We ran HSE06 on chalcopyrite BeSnP2 and found that its calculated energy band gap is 1.6 eV.

We ran r2SCAN on the (0001) surface of V4C3S2 (space group P-3m1) and found that its adsorption energy of intact H2O (r²SCAN) is -0.10 eV.

We ran r2SCAN on the (001) face of VP2O7 (space group P-1) and found that its E_surf is 0.7 J m⁻².

We ran r2SCAN on SnGe7Si2 (space group P21) and found that its mean atomic volume is 23 Å³ per atom.

We ran a search for surface states (r2SCAN) on BeSiN2 (space group P-4m2) (remark: may differ on a face or cut of like energy) and found that its calculated part of the energy gap Eg taken up by surface states is 0.83 eV, its calculated in-gap extent of occupied surface states above the bulk VBM is 0.63 eV and its calculated energy depth to which empty surface states extend into the bandgap is 0.19 eV.

When NaTbMgZr2B5 (space group P-3m1) is calculated with r2SCAN+rVV10, the mean atomic volume is 15 Å³ per atom.

When Cr3SnC6SbTe2 (space group P3m1) is calculated with r2SCAN, the formation enthalpy is -0.1 eV/atom.

When LaPtGe (space group P63/mmc) is calculated with r2SCAN, the G is 32 GPa and the modulus of elasticity is 87 GPa.

We ran r2SCAN on the (11-22) surface of YRh2 (space group P63/mmc) and found that its workfunction is 3.7 eV.

We ran r2SCAN on BeHfTe (space group P-3m1) and found that its formation enthalpy is -0.5 eV/atom.

We ran r2SCAN+rVV10 on Bi9Te13 (space group Cm) and found that its G is 7 GPa and its modulus of elasticity is 17 GPa.

When Hf2ZrOs3Ir3Al3 (space group P3m1) is calculated with r2SCAN, the mean atomic volume is 15 Å³ per atom.

We ran r2SCAN on Hf5Ru3 (space group P4/mmm) and found that its formation enthalpy is -0.6 eV/atom.

We ran r2SCAN on BaSrBiInO6 (space group Pc) and found that its hydrogenic donor binding energy is 24.2 meV, its donor Bohr radius is 15.8 angstrom and its static dielectric constant for point-charge screening is 18.6.

When Li3Pt5 (space group P-6m2) is calculated with r2SCAN+rVV10, the formation enthalpy is -0.4 eV/atom.

When CsTh5Rh16Ge10As4 (space group P4/mmm) is calculated with r2SCAN, the G is 61 GPa and the modulus of elasticity is 155 GPa.

We ran G0W0@r2SCAN on LaLuSe3 (space group Cmcm) (start: r²SCAN) and found that its r2SCAN-based G0W0 direct–fundamental gap difference is 0.42 eV.

We ran r2SCAN on Fe4CoAl (space group P4/mmm) and found that its density ρ is 7.21 g/cm^3, its energy relative to the most stable decomposition products is 74 meV per atom, its E_coh is 4.63 eV/atom and its N(EF) is 0.59 per eV per atom.

Experimentally, Dy2O3 (Ia-3) has a volume of 15.01 Å³/atom (diffraction). We ran r2SCAN on Dy2O3 (space group Pnma) and found that its mean atomic volume is 13 Å³ per atom.

When LiMg7V15AsO32 (space group Cm) is calculated with HSE06 (remark: the magnetic order is undecided), the largest atomic magnetic moment is 2.03 Bohr magnetons, the Js is 0.14 T and the magnetic energy difference ΔE = E_other − EFM (lowest-energy other order) is -34 meV per magnetic atom.

We ran r2SCAN on Ti2SnSb3 (space group Fmm2) and found that its magnetization M is 0.0 μB per atom.

When K4Li2CaSiAs4 (space group I-42m) is calculated with r2SCAN, the G is 16 GPa and the modulus of elasticity is 41 GPa.

We ran r2SCAN on Ta6Mo5Pt (space group Immm) and found that its bulk modulus B0 is 245 GPa.

Experiment gives WSi2 (I4/mmm) a formation enthalpy of -22.2 kcal/mol (298 K). We ran r2SCAN on hexagonal WSi2 (space group P6222) and found that its formation enthalpy is -0.2 eV/atom.

When BaSrTeS (space group R3m) is calculated with HSE06+D3, the magnetization M is 0.0 μB per atom.

When the (001) surface of TaNb2Ni9 (space group I4/mmm) (no spin) is calculated with r2SCAN, the E_surf is 2.6 J m⁻².

We ran r2SCAN+rVV10 on KNa3Ga4Te8 (space group P21) and found that its mean atomic volume is 32 Å³ per atom.

When CsGaSe2-mC64 (space group C2/c) is calculated with the study of doping limits (r2SCAN, against HSE06's band edges), the p-type doping limit above the VBM is -0.17 eV, the n-type dopability limit below the conduction-band minimum (CBM) is 0.05 eV and the higher of the two doping limits, each measured into the gap from its band edge is 0.05 eV.

We ran G0W0 with spin-orbit coupling on Hg3ZnBeSe5 (space group P1) and found that its calculated energy band gap is 1.1 eV.

When the (010) surface of CoTaTe2 (space group Pmna) is calculated with r2SCAN+rVV10, the E_surf is 0.2 J m⁻².

Experiment gives SiC (3C, F-43m) a smallest direct gap of 6.0 eV (298 K). When SiC (space group Cmc21) is calculated with r2SCAN, the calculated smallest direct gap is 3.45 eV.

We ran r2SCAN+rVV10 on the (301) face of HfRuTe4 (space group Pnma) and found that its E_surf is 0.7 J m⁻².